Sn$_{3}$In$_{2}$S$_{7}$ (P2$_{1}$/m, No. 11) was studied in r²SCAN, where its modulus of volume elasticity equals 39 GPa, its shear elastic modulus equals 24 GPa and its Young's modulus equals 59 GPa.
Within r²SCAN, clinopyroxene MnCaSi$_{2}$O$_{6}$ is found to have a modulus of volume elasticity of 108 GPa, a shear elastic modulus of 58 GPa and a Young's modulus of 147 GPa. When MnCaSi2O6 (C2/c) is measured, the bulk modulus is 97.3 GPa (single crystal, high-pressure single-crystal X-ray diffraction).
Sn$_{2}$Cd$_{2}$As$_{3}$P (C2, No. 5) was studied in r²SCAN, where its modulus of volume elasticity equals 58 GPa, its shear elastic modulus equals 27 GPa and its Young's modulus equals 70.4 GPa.
Within r²SCAN, copper metavanadate (P$\bar{1}$, No. 2) is found to have a modulus of volume elasticity of 42 GPa, a shear elastic modulus of 30 GPa and a Young's modulus of 72 GPa.